{"compound": "CdBeSe2", "space_group": "Cm, #8", "system": "biaxial ε∥ = -0.75%, (010) plane", "method": "DFT-PBEsol", "static k value": 9.9}
{"compound": "BiIrTi", "space_group": "F-43m, #216", "method": "DFT-PBEsol", "remark": "doubtful", "static k value": 30.3}
{"compound": "ZnCdMg2Se4", "space_group": "P-4m2, #115", "system": "biaxial ε∥ = -2%, (110) plane", "method": "DFT-PBEsol", "static k value": 8.7}
{"compound": "Ga2Ca3As4", "space_group": "C2/c, #15", "method": "DFT-r2SCAN", "remark": "doubtful", "static k value": 20.4}
{"compound": "Sr3BaC8", "space_group": "C2, #5", "method": "DFT-PBEsol", "static k value": 9.5}
{"compound": "SnHf3O8", "space_group": "I-42m, #121", "lab value": "SnHf3O8 (alloy, Pbcn): static permittivity = 13 (dielectric measurement)", "method": "DFT-PBEsol", "static k value": 78.5}
{"compound": "Cu2AlGaTe4", "space_group": "I-4", "method": "r2SCAN+D3(BJ)", "remark": "doubtful", "static k value": 11.6}
{"compound": "TaTlSr2O6", "space_group": "C2/m, #12", "method": "DFT-PBEsol", "static k value": 40.9}
{"compound": "10H-silicon carbide", "space_group": "P3m1, #156", "lab value": "SiC (4H, P63mc): static permittivity = 9.8 (300 K)", "method": "DFT-r2SCAN", "static k value": 9.9}
{"compound": "PNSe", "space_group": "P32, #145", "method": "DFT-PBEsol", "static k value": 12.6}
{"compound": "SrSiN2", "space_group": "I-42d", "method": "DFT-PBEsol", "static k value": 14.9}
{"compound": "ZnCu2I4", "space_group": "P-42m, #111", "method": "DFT (LDA)", "static k value": 7.4}
{"compound": "YScO4", "space_group": "Cm, #8", "method": "DFT-PBEsol", "static k value": 13.3}
{"compound": "MgLiFrTeSe", "space_group": "C2221, #20", "method": "DFT-r2SCAN", "static k value": 8.4}
{"compound": "HgCa3F8", "space_group": "Pm-3m, #221", "method": "DFT-PBEsol", "static k value": 8.9}
{"compound": "Tl2HSBr", "space_group": "P21/m, #11", "system": "uniaxially strained by +2% along [100], zero transverse strain", "method": "DFT-PBEsol", "static k value": 30.9}